Computed values

## orthorhombic AuAlSSe (space group I2₁2₁2₁)
HSE06 results
theoretical band gap: 1.65 eV

## cubic In₄BiN₃ (space group P4̄3m)
LDA results
theoretical band gap: 0.00 eV

## orthorhombic ZrTi₂Co₆Sn₃ (space group Immm)
PBEsol results
theoretical band gap: 0.00 eV

## hexagonal TiNiGa (space group P6̄2m)
vdW-DF-cx results
theoretical band gap: 0.00 eV

## orthorhombic HfMoGe (space group Pnma), under uniaxial strain of +1.5% in the [010] direction
HISS results
theoretical band gap: 0.00 eV

## rhombohedral LaAgO₃ (space group R3̄c), at the lattice parameters of LaCuO₃
PBEsol results
theoretical band gap: 0.00 eV

## cubic Sr₂Si, -0.8% isotropic strain within the (001) plane
PBEsol results
theoretical band gap: 0.17 eV

## In3GaSe2S2 (space group R3m), +3% uniaxial strain along [11-20]
r2SCAN+D3(BJ) results
theoretical band gap: 0.89 eV

## zircon-type ZrSiO₄, +3% isotropic strain within the (110) plane
r2SCAN results
theoretical band gap: 5.01 eV
experiment: unstrained ZrSiO4 (body-centred tetragonal, I41/amd): band gap 6.5 eV (approximate)

## trigonal HgMn₃Se₃Te (space group P3m1)
AM05 results
remark: not the ground state; doubtful: the gap is so narrow that the bands may be crossed or inverted
theoretical band gap: 0.03 eV

## orthorhombic Nb₂Ru₃Al (space group Cmmm)
HSE06 results
theoretical band gap: 0.00 eV

## cubic HfSi (space group F4̄3m)
PBEsol results
theoretical band gap: 0.00 eV

## wurtzite InP (space group P63mc), -4.5% biaxial strain in the (10-10) plane, other dimensions held
PBEsol+D3(BJ) results
theoretical band gap: 0.90 eV
experiment: InP (P63mc): band gap 1.42 eV (nanostructure, 300 K, photoluminescence)

## NbZr3C4 (space group Pmmm), on the lattice of NbTi3C4
HSE06 results
theoretical band gap: 0.00 eV

## tetragonal Zr₂PdAl₂ (space group P4/mbm)
HSE06 results
theoretical band gap: 0.00 eV

## rhombohedral CsYTl₂I₆ (space group R3)
DD-PBE0 results
theoretical band gap: 4.64 eV

## monoclinic AlIn₃PAs₃ (space group Cm)
HSE06 results
theoretical band gap: 0.00 eV

## hexagonal LiIrTe₂ (space group P6₃/mmc)
LDA results
theoretical band gap: 0.33 eV

## orthorhombic TaNbC₂ (space group Pmmn)
PBEsol results
theoretical band gap: 0.00 eV

## Bi2ZrO5 (space group Cmc21)
PBEsol results
theoretical band gap: 2.64 eV

## inverse Heusler Mn₂CoSi
HSE06 results
theoretical band gap: 0.00 eV

## Sc2InGaN4 (space group P3m1), +1.6% uniaxial strain along [0001], other dimensions held
GW (G0W0@r2SCAN) results
theoretical band gap: 2.38 eV

## orthorhombic MgZnSSe (space group Pmm2), (001)-plane biaxial strain: +2%, cell clamped out of plane
HSE06 results
theoretical band gap: 3.00 eV

## Ca2Co3Pt (space group R-3m)
PBEsol+DMFT results
theoretical band gap: 0.00 eV